DFT results

We ran WC on a (110) film of PtFe (about 8 Å thick, with Co for the outermost Fe) and found that its density of states within about 0.2 eV of the Fermi energy is 1.097 states/eV per atom, its near-E_F spin polarization is -52.59 % and its maximum local spin moment is 2.980 μ_B.
We ran vdW-DF2 on the (001) surface plane of Ni3Al4 [C2/m] (thickness t = 13.6 Å) (remark: doubtful) and found that its density of states within about 0.2 eV of the Fermi energy is 0.490 states/eV per atom.
When the point defect Ga_Ge (next to 4 Ge) in Ge3C [P3m1] (1-in-27 replacement) is calculated with DFT-LDA, the density of states within about 0.4 eV of the Fermi energy is 0.213 states/eV per atom.
When beta-iron tetraphosphide [C2/c] is calculated with PET-OMat-S (machine-learned potential), the volume per atom is 15 Å³/atom. As measured, it has a volume of 14.55 Å³/atom (diffraction).